DFT results

## RuAl2 in I4/mmm
DFT-PBEsol results
volume: 14 Å^3/atom

## PbGeCSi in P3m1
DFT (LDA) results
volume: 19 Å^3/atom

## MoSSe in No. 187, -0.75% biaxial strain in the (0001) plane
DFT (LDA) results
volume: 18 Å^3/atom

## Ba2SrTi3O9 in No. 35, -2.4% biaxial strain in the (010) plane
rigid-ion Morse (force field) results
volume: 12 Å^3/atom

## ordered Ta0.125Nb0.875N in No. 42, -2% uniaxial strain along [001]
DFT-PBEsol results
volume: 11 Å^3/atom

## LaB2 in P6/mmm, -1.5% biaxial strain in the (11-20) plane
DFT-PBE results
volume: 14 Å^3/atom

## WSbI in P-6m2
rev-vdW-DF2 results
volume: 24 Å^3/atom

## Sn3S4Se2 in No. 156, +3.6% biaxial strain in the (0001) plane
PBE+D3(BJ) results
volume: 24 Å^3/atom

## C in Fd-3m
DFT-PBEsol results
volume: 6 Å^3/atom
measured: volume 5.67 Å³/atom (323 K, diffraction)

## SbB6N7 in No. 42
r²SCAN+D3(BJ) results
volume: 10 Å^3/atom

## B4NPSb2 in No. 160
DFT-PBE results
volume: 14 Å^3/atom

## GeSi5 in No. 119, at 2 GPa
DFT-PBEsol results
volume: 20 Å^3/atom

## BeO in P42/mnm, +2% biaxial strain in the (001) plane
Tersoff (force field) results
volume: 8 Å^3/atom
measured: unstrained BeO (P42/mnm): volume 6.97 Å³/atom (diffraction)

## Mg4Zn3O7 in Imm2
DFT-PBE results
volume: 10 Å^3/atom

## TaSi3C4 in P3m1, +0.8% uniaxial strain along [0001]
DFT-PBE results
volume: 12 Å^3/atom

## TiSi (titanium monosilicide) in No. 65, +2% uniaxial strain along [100]
DFT-PBEsol results
volume: 14 Å^3/atom